Q: What does r²SCAN+D3(BJ) give for C20H10N4S2 [No. 2] (at 3 GPa)?
A: The unit-cell parameter a is 3.525 Å, the b-axis length is 6.830 Å, the c lattice constant is 14.42 Å, the mass per unit volume is 1.786 g/cc, the mean NN distance is 1.199 Å and the minimum first-shell coordination distance d_min of H is 1.027 Å.

Task: estimate the r²SCAN result for La2Pt2CuAuZn4 [P-4m2] (+0.75% uniaxial strain along [110]).
Answer: unit-cell parameter a 4.169 Å, c lattice constant 11.17 Å, mass per unit volume 10.18 g/cc, mean NN distance 2.681 Å, minimum first-shell coordination distance d_min of Cu 2.542 Å and maximum distance from Cu to its first-shell neighbors 2.542 Å

Q: What does r²SCAN give for La2IrO5 [I4/m]?
A: The unit-cell parameter a is 9.110 Å, the c lattice constant is 5.699 Å, the mass per unit volume is 7.723 g/cc, the mean NN distance is 2.102 Å, the minimum first-shell coordination distance d_min of Ir is 1.931 Å and the maximum distance from Ir to its first-shell neighbors is 1.931 Å.

Q: What does HSE06 give for LaLiCdAs2 [No. 156] (-1.5% biaxial strain in the (0001) plane)?
A: The unit-cell parameter a is 4.339 Å, the c lattice constant is 7.205 Å, the mass per unit volume is 5.770 g/cc, the mean NN distance is 2.741 Å, the minimum first-shell coordination distance d_min of Li is 2.655 Å and the maximum distance from Li to its first-shell neighbors is 3.076 Å.

Task: estimate the PBEsol result for Cs2BaZn2Se4 [C2/m].
Answer: unit-cell parameter a 16.86 Å, b-axis length 4.293 Å, c lattice constant 8.612 Å, mass per unit volume 4.889 g/cc, mean NN distance 2.764 Å and conventional unit cell angle β 112.2 °

Q: What does r²SCAN+D3(BJ) give for W2VS3Se3 [No. 8] (+3% biaxial strain in the (100) plane)?
A: The unit-cell parameter a is 15.40 Å, the b-axis length is 3.340 Å, the c lattice constant is 7.569 Å, the mass per unit volume is 6.992 g/cc, the mean NN distance is 2.421 Å and the minimum first-shell coordination distance d_min of W is 2.368 Å.

Q: What does HSE06 give for BaSrCa4P2Sb2 [No. 107]?
A: The unit-cell parameter a is 7.460 Å, the c lattice constant is 13.23 Å, the mass per unit volume is 3.115 g/cc and the mean NN distance is 2.897 Å.

Experimentally, TiCo (Pm-3m) has a = 2.99 Å (A2, probably ordered as B2 type).
Q: What does r²SCAN give for CsCl-type TiCo?
A: The unit-cell parameter a is 2.987 Å, the mass per unit volume is 6.654 g/cc and the mean NN distance is 2.587 Å.

Task: estimate the r²SCAN result for Y7Ni2TeSe [Imm2].
Answer: unit-cell parameter a 3.859 Å, b-axis length 15.37 Å, c lattice constant 9.510 Å, mass per unit volume 5.572 g/cc, mean NN distance 2.899 Å and minimum first-shell coordination distance d_min of Se 3.014 Å

Q: What does r²SCAN give for ZrAl3-type Pd3In [No. 139] (+1% uniaxial strain along [001])?
A: The unit-cell parameter a is 4.071 Å, the c lattice constant is 15.52 Å, the mass per unit volume is 11.21 g/cc, the mean NN distance is 2.804 Å, the minimum first-shell coordination distance d_min of In is 2.810 Å and the maximum distance from In to its first-shell neighbors is 2.879 Å.

Experimentally, InSe (P63/mmc) has a = 4, c = 16.62 Å (powder, X-ray diffraction) and a density of 5.55 g/cm³ (hexagonal).
Task: estimate the r²SCAN+D3(BJ) result for β-indium monoselenide [No. 194].
Answer: unit-cell parameter a 4.021 Å, c lattice constant 16.96 Å, mass per unit volume 5.421 g/cc, mean NN distance 2.643 Å, minimum first-shell coordination distance d_min of Se 2.643 Å and maximum distance from Se to its first-shell neighbors 2.643 Å

Task: estimate the HSE06 result for Ga6PAs5 [C2] (+1% uniaxial strain along [100]).
Answer: unit-cell parameter a 12.75 Å, b-axis length 5.624 Å, c lattice constant 7.991 Å, mass per unit volume 5.045 g/cc, mean NN distance 2.427 Å and minimum first-shell coordination distance d_min of As 2.450 Å

Task: estimate the r²SCAN result for V3Ag [No. 221].
Answer: unit-cell parameter a 3.854 Å, mass per unit volume 7.564 g/cc and mean NN distance 2.725 Å

Q: What does r²SCAN give for Ti3GeN2 [No. 194]?
A: The unit-cell parameter a is 3.004 Å, the c lattice constant is 17.88 Å, the mass per unit volume is 5.807 g/cc and the mean NN distance is 2.201 Å.

Q: What does HSE06 give for MgSc2SnO6 [No. 187]?
A: The unit-cell parameter a is 3.487 Å, the c lattice constant is 11.39 Å, the mass per unit volume is 4.556 g/cc and the mean NN distance is 1.996 Å.

As measured, RuAl2 (Fddd) has a = 4.715 Å (on the paper's own axes) and a density of 6.206 g/cm³ (X-ray).
Task: estimate the r²SCAN result for RuAl2 [No. 70].
Answer: unit-cell parameter a 4.707 Å, b-axis length 7.979 Å, c lattice constant 8.783 Å, mass per unit volume 6.244 g/cc, mean NN distance 2.570 Å and minimum first-shell coordination distance d_min of Ru 2.570 Å

Q: What does r²SCAN give for Ti5Ru3 [No. 123]?
A: The unit-cell parameter a is 3.071 Å, the c lattice constant is 12.67 Å, the mass per unit volume is 7.536 g/cc, the mean NN distance is 2.643 Å, the minimum first-shell coordination distance d_min of Ru is 2.637 Å and the maximum distance from Ru to its first-shell neighbors is 2.662 Å.

Task: estimate the r²SCAN result for CuIn2Bi [No. 160] (+1.2% biaxial strain in the (0001) plane).
Answer: unit-cell parameter a 4.438 Å, c lattice constant 17.60 Å, mass per unit volume 8.333 g/cc, mean NN distance 2.752 Å, minimum first-shell coordination distance d_min of Bi 2.769 Å and maximum distance from Bi to its first-shell neighbors 3.231 Å

Experimentally, FeS2 (marcasite, Pnnm) has a = 4.447, b = 5.429, c = 3.385 Å (single crystal, 160 K, Pnnm setting, single-crystal X-ray diffraction, on the paper's own axes). Experimentally, unstrained FeS2 (marcasite, Pnnm) has a density of 4.9 g/cm³ (mineral specific gravity).
Q: What does r²SCAN give for orthorhombic iron disulfide (-1.2% uniaxial strain along [010])?
A: The unit-cell parameter a is 4.432 Å, the b-axis length is 5.336 Å, the c lattice constant is 3.384 Å, the mass per unit volume is 4.977 g/cc, the mean NN distance is 2.202 Å and the minimum first-shell coordination distance d_min of Fe is 2.207 Å.

Task: estimate the r²SCAN result for Na2MnSnO4 [No. 10] (no spin).
Answer: unit-cell parameter a 5.405 Å, b-axis length 3.066 Å, c lattice constant 5.608 Å, mass per unit volume 5.333 g/cc and mean NN distance 2.156 Å

Task: estimate the HSE06 result for HgZnSSe [Cm].
Answer: unit-cell parameter a 15.08 Å, b-axis length 4.094 Å, c lattice constant 7.131 Å, mass per unit volume 6.397 g/cc, mean NN distance 2.459 Å and conventional unit cell angle β 117.2 °

In experiments on C5H6N2O5 (P-1), a = 5.899, b = 6.929, c = 9.592 Å (single crystal, 298 K, single-crystal X-ray diffraction, on the paper's own axes).
Q: What does rVV10 give for C5H6N2O5 [No. 2] (at 1 GPa)?
A: The unit-cell parameter a is 5.780 Å, the b-axis length is 6.481 Å, the c lattice constant is 9.203 Å, the mass per unit volume is 1.864 g/cc, the mean NN distance is 1.124 Å and the minimum first-shell coordination distance d_min of N is 1.043 Å.

Task: estimate the r²SCAN result for SrCuO6I [No. 163] (-3% biaxial strain in the (0001) plane).
Answer: unit-cell parameter a 4.990 Å, c lattice constant 11.06 Å, mass per unit volume 5.208 g/cc, mean NN distance 1.949 Å, minimum first-shell coordination distance d_min of Sr 2.511 Å and maximum distance from Sr to its first-shell neighbors 2.511 Å

Task: estimate the r²SCAN result for SnGeSi4N8 [No. 6].
Answer: unit-cell parameter a 7.825 Å, b-axis length 3.014 Å, c lattice constant 7.909 Å, mass per unit volume 4.243 g/cc, mean NN distance 1.758 Å and conventional unit cell angle β 119.3 °

Task: estimate the r²SCAN result for Zr3TiAs4 [P3m1].
Answer: unit-cell parameter a 3.787 Å, c lattice constant 12.68 Å, mass per unit volume 6.551 g/cc and mean NN distance 2.658 Å

Experimentally, BaAlBO3F2 (P63/m) at ambient pressure has a = 4.882, c = 9.398 Å (diffraction).
Task: estimate the HSE06 result for BaAlBO3F2 [No. 176] (at 8 GPa).
Answer: unit-cell parameter a 4.795 Å, c lattice constant 8.984 Å, mass per unit volume 4.847 g/cc, mean NN distance 1.709 Å, minimum first-shell coordination distance d_min of Ba 2.801 Å and maximum distance from Ba to its first-shell neighbors 2.807 Å

When C17H22O5S (P1) is measured, a = 7.61, b = 8.278, c = 8.347 Å (single crystal, 100 K, single-crystal X-ray diffraction, on the paper's own axes).
Task: estimate the rVV10 result for C17H22O5S [P1].
Answer: unit-cell parameter a 7.495 Å, b-axis length 8.141 Å, c lattice constant 8.356 Å, mass per unit volume 1.413 g/cc, mean NN distance 1.161 Å and minimum first-shell coordination distance d_min of S 1.845 Å

Q: What does r²SCAN+rVV10 give for ZrSeTe [No. 156] (-2.4% biaxial strain in the (0001) plane)?
A: The unit-cell parameter a is 3.785 Å, the c lattice constant is 19.79 Å, the mass per unit volume is 6.040 g/cc, the mean NN distance is 2.772 Å, the minimum first-shell coordination distance d_min of Te is 2.876 Å and the maximum distance from Te to its first-shell neighbors is 2.898 Å.

Task: estimate the PBEsol result for KU2Te6 [No. 71].
Answer: unit-cell parameter a 4.156 Å, b-axis length 6.047 Å, c lattice constant 23.16 Å, mass per unit volume 7.307 g/cc, mean NN distance 3.094 Å and minimum first-shell coordination distance d_min of K 3.565 Å

Q: What does PBEsol give for Co2Pt [No. 63] (-1.2% uniaxial strain along [100])?
A: The unit-cell parameter a is 7.760 Å, the b-axis length is 4.478 Å, the c lattice constant is 4.160 Å, the mass per unit volume is 14.38 g/cc, the mean NN distance is 2.525 Å and the minimum first-shell coordination distance d_min of Co is 2.518 Å.

Q: What does r²SCAN give for SrPd5Ga2 [No. 71] (-1.2% biaxial strain in the (100) plane)?
A: The unit-cell parameter a is 4.041 Å, the b-axis length is 6.992 Å, the c lattice constant is 10.01 Å, the mass per unit volume is 8.912 g/cc, the mean NN distance is 2.523 Å and the minimum first-shell coordination distance d_min of Sr is 3.286 Å.

Task: estimate the r²SCAN result for Sr3Pd7Cu2 [No. 166] (at 2.5 GPa).
Answer: unit-cell parameter a 5.457 Å, c lattice constant 25.65 Å, mass per unit volume 8.545 g/cc, mean NN distance 2.723 Å and average distance from the Pd site to its first coordination shell 2.693 Å